How well do first-principles methods describe FeRu2(CO)6Cl6·8H2O (P-1)?

Volume. Calculations give 12.58 Å³/atom with r2SCAN+U+rVV10. In the lab it is 13.11 Å³/atom (100 K, diffraction) and 13.17 Å³/atom (150 K, diffraction).